Computed values

With G0W0@r2SCAN, plus r2SCAN's shift by spin-orbit coupling, we obtain for ilmenite NaBiO3 (R-3) (on the r2SCAN structure) a calculated band gap of 3.05 eV. In experiments on NaBiO3 (R-3), the band gap is 2.53 eV.
With DD-r2SCANH, we obtain for perovskite neodymium scandate (r2SCAN-optimized structure) (remark: 4f levels left out) a calculated band gap of 7.02 eV. Experiment gives NdScO3 (Pnma) a band gap of 5.52 eV (film, ellipsometry).
With QSGW, we obtain for trigonal magnesium antimonide (structure relaxed with r2SCAN+rVV10) a calculated band gap of 1.09 eV. Experiment gives it a band gap of 0.82 eV (α, 298 K).
With HSE06+D3, we obtain for NaSi3BO8 (P-1, no. 2) a calculated band gap of 7.31 eV.
Calculations on EuF2 (Fm-3m) with r2SCAN+rVV10 yield a calculated band gap of 0.00 eV.
Calculations on ZnTe (F-43m) (on the r2SCAN+rVV10 structure) with G0W0@r2SCAN, plus r2SCAN's shift by spin-orbit coupling yield a calculated band gap of 2.37 eV. Measurements on ZnTe (F-43m) find a band gap of 2.39 eV (2 K).
Calculations on wurtzite MgTe (P63mc) (on the r2SCAN+rVV10 structure) with r2SCAN0 yield a calculated band gap of 4.42 eV. Experimentally, it has a band gap of 3.49 eV (β, wurtzite, direct).
With optB88-vdW, we obtain for potassium ferrite (Pbca, no. 61) a calculated band gap of 1.65 eV.
With r2SCAN+rVV10, corrected for spin-orbit coupling, we obtain for Re4Si7 (Cm, no. 8) a calculated band gap of 0.00 eV. In experiments on ReSi1.75 (alloy, triclinic, P1), the band gap is 0.15 eV (298 K, indirect, optical measurements).
Calculations on alpha-aluminum hydride with LAK yield a calculated band gap of 2.74 eV. Experiment gives AlH3 (R-3c) an optical gap of 3.72 eV (powder, UV-vis diffuse reflectance absorption edge).
With evGW0, we obtain for zinc diarsenide (P21/c, no. 14) (r2SCAN-optimized structure) a calculated band gap of 1.07 eV. Experiment gives ZnAs2 (P21/c) a band gap of 0.92 eV.
Calculations on Sr3Cu2Sc2O5S2 (I4/mmm, no. 139) with r2SCAN0 yield a calculated band gap of 4.17 eV. Experimentally, Sr3Cu2Sc2O5S2 (I4/mmm) has an optical gap of 3.1 eV (polycrystal, direct, bulk sample).
With HSE06, we obtain for zinc-blende CuCl (F-43m) a calculated band gap of 2.35 eV. When it is measured, the band gap is 3.4 eV (direct).
Calculations on beta-NaFeO2-type lithium thiogallate (r2SCAN-optimized structure) with B3LYP yield a calculated band gap of 4.54 eV. When it is measured, the optical gap is 4.02 eV (at 80 K, from a Tauc plot of absorption, on a single crystal).
With r2SCANh, we obtain for barium hexaferrite (BaFe12O19) a calculated band gap of 2.20 eV.
With r2SCAN0, we obtain for ferberite (iron tungstate) a calculated band gap of 3.30 eV.
Calculations on YAH (yttrium orthoaluminate) (r2SCAN-optimized structure) with evGW0 yield a calculated band gap of 6.44 eV.
With LC-ωPBE, we obtain for NbS2Cl2 (C2/m, no. 12) (structure relaxed with r2SCAN+rVV10) a calculated band gap of 7.47 eV. In the lab, it shows a band gap of 1.89 eV (single crystal, 298 K, indirect, optical absorption).
Calculations on Cs2Ag2TiS4 (P42/mcm, no. 132) (structure relaxed with r2SCAN+rVV10) with r2SCANh yield a calculated band gap of 2.34 eV. When it is measured, the band gap is 2.44 eV (optical absorption).
Calculations on orthorhombic zinc silicon nitride (r2SCAN-optimized structure) with mTASK yield a calculated band gap of 4.56 eV.
Calculations on Li2MoO3(TeO3) (P21/c) (on the r2SCAN structure) with QSGW yield a calculated band gap of 6.03 eV.
Calculations on Mn5Si3O12 (Ia-3d) with r2SCAN0 yield a calculated band gap of 3.99 eV.
With OFR2, we obtain for zirconium trisulfide (P21/m, no. 11) a calculated band gap of 1.26 eV. When it is measured, the band gap is 1.91 eV.
With LC-ωPBE, we obtain for alpha-iron tetraphosphide (r2SCAN-optimized structure) a calculated band gap of 6.67 eV. When FeP4 (P21/c) is measured, the band gap is 0.32 eV (monoclinic, 300 K, thermal gap, twice the resistivity activation energy, resistivity vs temperature).
With vdW-DF2, we obtain for Rb2Cu2TiS4 (P42/mcm, no. 132) a calculated band gap of 1.60 eV. Measurements on it find an optical gap of 2.19 eV (at an unstated temperature, from optical measurements).
With CAM-B3LYP, we obtain for sodium hexatitanate (C2/m, no. 12) (r2SCAN-optimized structure) a calculated band gap of 7.78 eV. When it is measured, the band gap is 3.5 eV (powder).
With r2SCANh, we obtain for Cs2ZnGe3S8 (P21/c, no. 14) (structure relaxed with r2SCAN+rVV10) (remark: it relaxed far from the starting structure) a calculated band gap of 3.10 eV. In experiments on Cs2ZnGe3S8 (phase not stated), the band gap is 3.32 eV.
Calculations on hydrogen trititanate (C2/m, no. 12) (structure relaxed with r2SCAN+rVV10) with HISS yield a calculated band gap of 5.56 eV. When Ti3O5(OH)2 (layered trititanate, C2/m) is measured, the band gap is 3.65 eV (nanostructure, UV-vis diffuse reflectance).
Calculations on KYbSiS4 (P21, no. 4) with r2SCAN+D3 yield a calculated band gap of 0.23 eV. Experimentally, KYbSiS4 (monoclinic) has a band gap of 2.34 eV (single crystal).
Calculations on chiolite Na5Al3F14 with HSE06 yield a calculated band gap of 8.96 eV.
With PBE0, we obtain for CuNb3O8 (P21/c, no. 14) a calculated band gap of 2.84 eV. Measurements on CuNb3O8 (P21/c) find a band gap of 1.27 eV (powder, optical absorption edge).
Calculations on rhombohedral sulfur (R-3, no. 148) with PBE0 (remark: it relaxed far from the starting structure) yield a calculated band gap of 4.46 eV. In the lab, S (native sulfur, Fddd) shows a band gap of 2.6 eV (approximate).